formula, symmetry, system, functional, remark, result, measured
GeS₂, "P4₂/nmc, no. 137", -, rVV10, -, Voigt–Reuss–Hill shear modulus 17.40 GPa; Hill-averaged Young's modulus 44.77 GPa; elastic tensor component C11 134.8 GPa; elastic tensor component C12 1.17 GPa; elastic tensor component C13 16.73 GPa, "GeS2 (amorphous): shear modulus = 8.9 GPa, Young's modulus = 20 GPa"
TiHfZrTaSe₈, "Cm, no. 8", pressure: 4 GPa, r2SCAN+D3(BJ), -, mean atomic volume 21.6 Å³/atom, -
Rh₂Cu₄Al₉, "P3̄m1, no. 164", -, DFT-LDA, -, "near-Fermi-level density of states (DOS, window half-width ≈ 0.4 eV) 0.211 states/eV per atom", -
Zn₇S₂Te₅, "R3m, no. 160", -, GGA-PBEsol, -, average electron effective mass 0.11 m_e, -
TmMn₂Sn₂, "I4/mmm, no. 139", using the TmMn₂Ge₂ cell parameters, GGA-PBEsol, -, magnetic moment per atom 1.04 Bohr magnetons per atom, -
CuInSeS, "Cc, no. 9", "P1 ordering, 67% unlike pairs", DFT-LDA, doubtful: the gap is so narrow that the bands may be crossed or inverted, calculated E_g 0.02 eV, "CuInSeS (alloy, I-42d): band gap = 1.2 eV"
chalcopyrite CdGeAs₂, -, -1.2% (100) biaxial strain, TASK, -, calculated E_g 0.57 eV, unstrained CdGeAs2 (I-42d): band gap = 0.57 eV
In₆WO₁₂, "R3̄, no. 148", shear strain of +5.4% between the [11̄00] and [0001] directions, DFT-LDA, -, calculated E_g 1.89 eV, -
MgLaNi₂P₂, "P3̄m1, no. 164", -, r²SCAN, -, mean atomic volume 16.0 Å³/atom, -
Ag₉Li, "Pmmm, no. 47", -, GGA-PBEsol, -, formation energy -0.04 eV/atom, -
Ba2Ni3Sb2O2, I4/mmm, -, GGA-PBEsol, -, calculated E_g 0.00 eV, -
CsLi₃S₂, "P4̄m2, no. 115", -, r²SCAN, -, harmonic mean of the directional hole effective masses 1.305 m_e, -
C₁₄H₄S₁₂, "P1̄, no. 2", -, r2SCAN+D3(BJ), -, formation energy 0.23 eV/atom, -
Zr2I4BrCl, Pm, -, r2SCAN+D3(BJ), -, mean atomic volume 36.4 Å³/atom, -
cubic CaSiO₃ perovskite, "Pm3̄m, no. 221", pressure: 3 GPa, DD-r2SCANH, -, calculated E_g 7.55 eV, -
In₄Ga₃P₃As₄, "R3m, no. 160", pressure: 4.5 GPa, r²SCAN, -, mean atomic volume 23.4 Å³/atom, -
Cr5Ir, P4/mmm, -, MACE-MPA-0 (machine-learned potential), without LO-TO splitting, maximum zone-center phonon frequency (no LO-TO splitting) 292 cm-1, -
Nb₂Sn₃Te₁₀, "P3̄m1, no. 164", -, HSE, -, calculated E_g 0.00 eV, -
Cd4ZnS5, R3m, -, WC, doubtful: it includes the strain energy of another functional's geometry, formation energy -0.65 eV/atom, -
AuSi4Sb2, C2/m, -2% biaxial strain in the (001) plane, mBEEF, -, calculated E_g 0.00 eV, -
Hf₂Zn₃Al₃, "Pmmm, no. 47", -, MS-B86bl, -, "near-Fermi-level density of states (DOS, window half-width ≈ 0.2 eV) 0.269 states/eV per atom", -
CO₂, "P4₂/mnm, no. 136", -, PBE0, doubtful: it includes the strain energy of another functional's geometry, structural energy difference relative to the Cc form 1127 meV atom⁻¹, -
CoPt, "P3̄m1, no. 164", using the CoNi cell parameters, r²SCAN, -, mean nearest-neighbour (NN) spacing 2.347 Å; Pt-site bond length averaged over the 12 nearest neighbours 2.527 Å, -
Zr₄FeNi, "I422, no. 97", -, r²SCAN, -, mass density 7.143 g/cm³; mean nearest-neighbour (NN) spacing 2.718 Å; lattice parameter a 6.317 Å; unit-cell parameter c 5.586 Å; Fe-site bond length averaged over the 10 nearest neighbours 2.733 Å, -
AuIn2, Fm-3m, +1.8% shear strain between [001] and [110], DFT-LDA, "doubtful: the k-mesh, or the interpolation on it, may be too coarse", "near-Fermi-level density of states (DOS, window half-width ≈ 0.2 eV) 0.346 states/eV per atom; average Fermi velocity 11.51 10⁵ m/s", -
SrTaNO2, Ima2, -4.5% biaxial strain in the (001) plane, evGW0@r2SCAN, -, calculated E_g 1.89 eV, "unstrained SrTaNO2 (tetragonal perovskite, I4/mcm): band gap = 2.1 eV (powder, diffuse reflectance)"
TiCr2AlC2, P63/mmc, -, r²SCAN, -, magnetic moment per atom 0.47 Bohr magnetons per atom, -
ZrGa₁₂, "Fm3̄m, no. 225", -, DFT-LDA, -, formation energy 0.30 eV/atom, -
IrF₂I₂, "Cmmm, no. 65", -, rVV10, doubtful: it relaxed to a cell whose proportions differ from the given one's by over 8%, "near-Fermi-level density of states (DOS, window half-width ≈ 0.4 eV) 0.325 states/eV per atom; Voigt–Reuss–Hill shear modulus 24.00 GPa; Hill-averaged Young's modulus 60.63 GPa; highest Gamma-point phonon wavenumber of the calculated cell 484.4 cm-1; Poisson's ratio ν_H in the Hill approximation 0.263", -
BaCd₂P₂, "P3̄m1, no. 164", +3% (112̄0) biaxial strain, GGA-PBEsol, -, lowest q = 0 optical phonon frequency ν_opt (minus sign if imaginary) 62.65 cm-1, -
Pt₂CoSi, "Fmmm, no. 69", -, PET-OMat-S (machine-learned potential), -, K_0 207 GPa, -
Mg₂CuAs₂O₈, "P1̄, no. 2", -, GGA-PBEsol, -, mean atomic volume 12.0 Å³/atom, -